Calculated properties

- As$_{2}$FeLiO$_{7}$ (space group C2, no. 5): r2SCAN+U net moment 0.00 μB/atom
- Al$_{2}$CaSi$_{2}$ (space group P$\bar{3}$m1, no. 164): DFT-HSE06 net moment 0.00 μB/atom
- grimaldiite (chromium(III) oxyhydroxide) (space group R$\bar{3}$m, no. 166): r2SCAN+U net moment 0.00 μB/atom
- LiLa2Mg (space group Fm-3m): DFT-r2SCAN (remark: the magnetic order is undecided) net moment 0.19 μB/atom
- BaHgO$_{2}$ (space group R$\bar{3}$m, no. 166): HSEsol net moment 0.00 μB/atom
- KHSeO3 (space group P-1): DFT-r2SCAN net moment 0.00 μB/atom
- thallium(I) tungstate (space group I$\bar{4}$2d, no. 122): DFT-PBE net moment 0.00 μB/atom
- Sr2CaF6 (space group Immm): DFT-r2SCAN net moment 0.00 μB/atom
- CrB3O6 (space group P63/m): r2SCAN+U net moment 0.00 μB/atom
- CoNbO4 (space group I41md): r2SCAN+U net moment 0.00 μB/atom
- gadolinium monosilicide (space group Pnma, no. 62): DFT-PBE net moment 0.00 μB/atom; vs observed: saturation moment per atom 3.65 μB (single crystal, in a saturating field, 4.2 K, pulsed-field magnetization up to 40 T)
- Br$_{6}$NaP (space group R3, no. 146): DFT-r2SCAN net moment 0.00 μB/atom